Q: What does OFR2 give for P substituting for C in TiNb3CN3 (Pm-3m) (1 in 4) (remark: doubtful: it includes the strain energy of another functional's geometry)?
A: The ΔE_sub is 2.22 eV.

Task: estimate the PBEsol result for the (100) surface of Pb5Se2Te3 (I4/mmm) (8.9 Å film).
Answer: electron affinity (EA) 4.04 eV

Q: What does r²SCAN give for NbWTi4Si2C8 (Pm)?
A: The near-Fermi-level density of states (DOS, window half-width ≈ 0.4 eV) is 0.297 states/eV per atom.

Task: estimate the DD-RSH-CAM+SOC result for KNbO3 (P4mm).
Answer: calculated widest band gap in the vicinity of the Fermi level 3.846 eV and calculated ε(lowest unoccupied) − ε(highest occupied) 3.846 eV

Q: What does r²SCAN give for the (100) facet of TaRh2Al intermetallic (I4/mmm) (10.1 Å film)?
A: The near-Fermi-level density of states (DOS, window half-width ≈ 0.2 eV) is 0.607 states/eV per atom.

Task: estimate the PBEsol result for In6GaBi2 (C2/m) (remark: without LO-TO splitting).
Answer: highest phonon wavenumber at q = 0 (without LO–TO splitting) 121 cm-1

Q: What does r²SCAN give for an Y_K center in potassium copper sulfide (KCu4S3) (P4/mmm) (1 in 4)?
A: The near-Fermi-level density of states (DOS, window half-width ≈ 0.4 eV) is 0.340 states/eV per atom.

Task: estimate the PBEsol result for a neutral Te_Se center (site 2 of 5) in a sheet of In5GaTeSe5 (36-atom cell).
Answer: IP 5.62 eV

Q: What does PET-OMAD-S (machine-learned potential) give for the (010) facet of magnesium rhodium silicide (Mg2Rh3Si) (Cmmm) (19.0 Å film)?
A: The γ_surf is 1.86 J/m2.

Task: estimate the LDA result for Ge substituting for Hg in Cu2HgSnS4 (I-42m) (1 in 4).
Answer: calculated ε(lowest unoccupied) − ε(highest occupied) 0.000 eV

Q: What does PBEsol give for lanthanum rhodium telluride (La6RhTe2) (P-62m)?
A: The formation energy per atom is -0.91 eV atom⁻¹.

Q: What does r²SCAN give for the (110) facet of Ba2PN3 (Cmcm) (16.4 Å film)?
A: The IP is 2.37 eV.

Q: What does PBEsol give for the (100) facet of tetragonal CsAgCl2 (5.0 Å film)?
A: The IP is 5.67 eV.

Q: What does r²SCAN give for a Nb_Cr center in V4CrMn3 intermetallic (P4/mmm) (1 in 4)?
A: The ΔE_sub is 0.84 eV.

Q: What does rVV10 give for a P_S center (site 3 of 5) in NbW3S5Te3 (P3m1) (1 in 15) (remark: doubtful)?
A: The near-Fermi-level density of states (DOS, window half-width ≈ 0.4 eV) is 0.445 states/eV per atom.

Q: What does HSE06 give for a Ge_Al center in rhombohedral perovskite BiAlO3 (1 in 8)?
A: The calculated widest band gap in the vicinity of the Fermi level is 3.959 eV and the calculated ε(lowest unoccupied) − ε(highest occupied) is 0.000 eV.

Q: What does r²SCAN give for a neutral Vac_Zr center (6-fold site) in zirconium tantalum germanide (Zr5TaGe4) (P4/m) (30-atom cell, from the pure elements)?
A: The energy of formation is 3.88 eV.

Q: What does PBEsol give for Rb2PdF3Br (Amm2)?
A: The formation energy per atom is -1.94 eV atom⁻¹.

Q: What does HSE06 give for the (11-20) facet of InGeGaTe3 (P3m1) (8.4 Å film) (remark: doubtful: this k-mesh is coarse for a metal)?
A: The workfunction is 4.48 eV.

Q: What does PET-MAD-S 1.6 (machine-learned potential) give for HfAuZn4 intermetallic (P6/mmm)?
A: The bulk modulus K is 113 GPa.

Q: What does LDA give for a neutral Vac_Ru center in a sheet of RuTlOCl4 (28-atom cell, from the pure elements) (remark: doubtful: it includes the strain energy of another functional's geometry)?
A: The energy of formation is 5.73 eV.

Task: estimate the HSE06 result for SrZrAs2O8 (C2/m).
Answer: GH 36.22 GPa, Hill-averaged Young's modulus 89.13 GPa, VRH Poisson's ratio 0.230, vL (polycrystal) 4.994 km s⁻¹, isotropic aggregate VS 2.956 km s⁻¹ and Debye characteristic temperature from elastic data 393.1 K

Task: estimate the AM05 result for an In_Zn center (6-fold site) in ScZn2 intermetallic (P63/mmc) (1 in 24) (remark: doubtful: it includes the strain energy of another functional's geometry).
Answer: ΔE_sub 0.09 eV

Task: estimate the OFR2 result for La substituting for Sr in Sr2Pd4InAs3 (C222) (1 in 6) (remark: doubtful: it includes the strain energy of another functional's geometry).
Answer: ΔE_sub -0.83 eV

Task: estimate the r2SCAN+rVV10 result for Sb substituting for Ge in Cu2Sb-type MnAlGe (P4/nmm) (1 in 8).
Answer: near-Fermi-level density of states (DOS, window half-width ≈ 0.4 eV) 0.349 states/eV per atom, spin polarization near EF 24.09 %, total spin magnetic moment of the cell 20.11 μB and maximum atom-resolved spin moment 2.939 μB

Task: estimate the r2SCAN+rVV10 result for Ta6Mo intermetallic (R-3).
Answer: near-Fermi-level density of states (DOS, window half-width ≈ 0.2 eV) 1.035 states/eV per atom

Q: What does r²SCAN give for an Ag_Mg center (site 3 of 3) in ordered BaMg2Sn1.5Ge0.5 (C222) (1 in 12)?
A: The ΔE_sub is 0.46 eV.

Task: estimate the PBEsol result for the (001) facet of yttrium platinum germanide (YPt4Ge) (Pmma) (20.5 Å film).
Answer: workfunction 3.88 eV

Q: What does HSE06 give for chalcopyrite magnesium silicon phosphide?
A: The calculated widest band gap in the vicinity of the Fermi level is 2.016 eV and the calculated ε(lowest unoccupied) − ε(highest occupied) is 2.016 eV.
When it is measured, the band gap is 2.34 eV (chalcopyrite, UV-vis-NIR transmittance).

Q: What does HSEsol give for a freestanding sheet of ordered Sn0.75Ge0.25SSe (Pm) (1 layer)?
A: The electron affinity (EA) is 5.29 eV.

Q: What does r²SCAN give for niobium rhodium cobalt antimonide (Nb8RhCo2Sb4) (I-42m)?
A: The length of lattice vector a is 10.45 Å and the length of lattice vector c is 4.925 Å.

Task: estimate the r2SCAN+rVV10 result for the (001) facet of magnesium iron fluoride (MgFeF4) (C2/c) (7.1 Å film).
Answer: IP 4.89 eV